crystal  symmetry  system  theory  volume per atom [Å³/atom]  measured
ThCu2Ga2  P4/nmm  -  r2SCAN  17.6  -
GdCuBr  No. 164  -  r²SCAN+rVV10  24.9  -
Zr4TaN4  No. 87  -  r²SCAN+rVV10  12.9  -
Sc3RuC4  No. 71  -  PBEsol  11.2  volume = 11.51 Å³/atom (293 K, diffraction)
In16CAs15  No. 217  -  r²SCAN+rVV10  27.2  -
Al4GeC4  P63mc  -  r2SCAN  11.6  -
Gd2PdAl6Si4  R-3m  -  r2SCAN  19.5  -
weberite-type Gd3NbO7  No. 63  -  r²SCAN+rVV10  13.5  -
CeCo2Si2  No. 139  -  r2SCAN  15.3  volume = 15.34 Å³/atom (diffraction)
Zr3N4  Pnma  no spin  r2SCAN  11.8  Zr3N4 (I-43d): volume = 10.94 Å³/atom (diffraction)
LiNb2Se4  P-3m1  -  r2SCAN  20.3  -
rhombohedral Sb2Te3  R-3m  -  r²SCAN+U+rVV10  32.8  volume = 31.97 Å³/atom (302 K, diffraction)
TlCr3S5  No. 12  -  r²SCAN+rVV10  18.8  -
Ta4CoGe  No. 124  -  r2SCAN  16.1  -
CsCl-type zirconium cobalt  -  no spin  r2SCAN  15.8  ZrCo (Pm-3m): volume = 16.09 Å³/atom (diffraction)
B2 strontium monoxide  -  -  r²SCAN+rVV10  14.7  SrO (Fm-3m): volume = 14.99 Å³/atom (diffraction)